Task: estimate the r²SCAN result for monoclinic ordered Hf$_{0.5}$Ti$_{0.5}$O$_{2}$ in C2/c, no. 15.
Answer: volume per atom 10 Å³ per atom

Q: What does r²SCAN+rVV10 give for monoclinic Ba$_{12}$Rh$_{5}$Ag in C2/m, no. 12?
A: The volume per atom is 43 Å³ per atom.

Q: What does r²SCAN+rVV10 give for GaSO3Cl2F in P-1?
A: The volume per atom is 19 Å³ per atom.

Task: estimate the r²SCAN+rVV10 result for BaSrPdO3 in Fddd.
Answer: volume per atom 16 Å³ per atom

Q: What does r²SCAN give for tetragonal CsAl(CN$_{2}$)$_{2}$ in I-42d, no. 122?
A: The volume per atom is 22 Å³ per atom.

Task: estimate the r²SCANh result for cubic Cu$_{3}$Ti$_{2}$Ta$_{2}$O$_{12}$ in Pn-3, no. 201.
Answer: volume per atom 11 Å³ per atom

Task: estimate the r²SCAN result for AlHf4N5 in P3m1.
Answer: volume per atom 12 Å³ per atom

Task: estimate the r²SCAN result for orthorhombic ScSnSbO$_{6}$ in Cmmm, no. 65.
Answer: volume per atom 12 Å³ per atom

Task: estimate the r²SCAN+U result for orthorhombic Mn$_{2}$HF$_{3}$ in C222, no. 21.
Answer: volume per atom 14 Å³ per atom

Experimentally, ZrN (Fm-3m) has a volume of 11.99 Å³/atom (diffraction).
Q: What does r²SCAN+rVV10 give for hexagonal zirconium nitride (ZrN) in P6$_{3}$/mmc, no. 194?
A: The volume per atom is 12 Å³ per atom.

Q: What does PBEsol give for orthorhombic Cr$_{4}$AlB$_{4}$ in Immm, no. 71?
A: The volume per atom is 9 Å³ per atom.

Task: estimate the r²SCANh result for ZnGeTe2 in I-42d.
Answer: volume per atom 33 Å³ per atom